Calculated properties

crystal	symmetry	case	method	cell volume per atom [Å³ per atom]	observed
Ca5Se4Te	I4/m	-2% (001) biaxial strain	PBEsol	25.6	-
Rh2W3Ta	Cmmm	-	PET-OMat-S (machine-learned potential)	15.7	-
Pd2LaCaAs2	P-3m1	+3.6% uniaxial strain parallel to [11-20]	HSE12s+SOC	22.1	-
RuTi2Nb	P4/mmm	-	PBEsol	15.5	-
GaAg2BO4	I-4	+1.5% (001) biaxial strain	PBEsol+D3	11.1	-
Pb3SiGe4	R3m	-	optB88-vdW	29.8	-
CoNbGe	P4/nmm	-	PBEsol	13.9	-
ZrMoC2	P63/mmc	-	SG4	11.2	-
Ga4Al3P3Sb4	R3m	-	HSEsol	24.6	-
γ'-MoC	P63/mmc	at 8 GPa	PBEsol	10.0	-
TiCl4	I-42m	-	vdW-DF-cx	29.6	TiCl4 (P21/c): volume = 29.62 Å³/atom (150 K, diffraction)
AlAuNiZr	P-3m1	-	BEEF-vdW	17.0	-